First-principles data

HSE06 predicts that antimony on the tantalum site in orthorhombic lanthanum tantalate (1 in 4) has a ΔE_sub of 5.63 eV.
HSE06 predicts that CdMg2HgS3Se in Amm2 has a computed Eg of 2.13 eV.
optB86b-vdW gives lead on the aluminum site in Ba3AlO5 in I4/mcm (1 in 8) a DOS near EF (about ±0.4 eV) of 0.802 states/eV per atom.
LDA gives a 2D sheet of LiH2N in C2/c (1 layer) an average electron effective mass of 0.66 mₑ.
PBEsol gives a neutral F interstitial in Rb2CrF5 in P4/mmm (32-atom cell, from the pure elements) a defect formation energy of -1.49 eV.
PBEsol gives arsenic on the aluminum site in calcium titanate-type magnesium aluminate (1 in 20) a computed maximum bandgap in the neighbourhood of the Fermi energy of 3.666 eV and a computed HOMO-LUMO gap of 3.666 eV.
HSE06 predicts that thallium on the indium site (site 2 of 3) in In3Ga2Al3P8 in Pm (16.7% Tl) has a computed maximum bandgap in the neighbourhood of the Fermi energy of 1.889 eV and a computed HOMO-LUMO gap of 1.889 eV.
HSE06 predicts that monoclinic sodium antimony disulfide(001) (8.5 Å film) has a computed Eg of 1.43 eV. Experimentally, bulk NaSbS2 (monoclinic, C2/c) has a band gap of 1.73 eV (powder, 300 K, UV-Vis diffuse reflectance).
r²SCAN gives I substituting for Cl in a sheet of OsO2Cl2 (1 in 8) (remark: doubtful: the cells may be in different spin or electronic states, so their differences needn't come from the stated change) a vacuum work function of 7.17 eV.
PBEsol predicts that Hf6N5 in C2/m has a bulk modulus B of 249 GPa.
PBEsol+SOC predicts that SrCoNi2(11-20) in R-3m (4.0 Å film) has a net magnetic moment μ of 0.69 μB/atom.
PET-OMat-S (machine-learned potential) predicts that palladium on the hafnium site in cotunnite hafnium oxide in Pnma (1 in 8) has a ΔE_sub of 10.35 eV.
SevenNet-0 (machine-learned potential) predicts that MnAu5Cu6 in Immm (remark: without LO-TO splitting) has a highest Γ-point phonon frequency of 178 1/cm.
r2SCAN+rVV10 gives Cu2Ru3O8(100) in C2/m (4.7 Å film) (remark: doubtful) a DOS near EF (about ±0.2 eV) of 0.440 states/eV per atom and a largest local magnetic moment (spin contribution) of 1.154 Bohr magnetons.
HISS predicts that Ca2Rh2Sb(100) in C2/c (14.4 Å film) has a computed Eg of 0.00 eV.
WC gives RhPt8Pd2(100) in C2/m (20.3 Å film) a DOS near EF (about ±0.2 eV) of 1.847 states/eV per atom.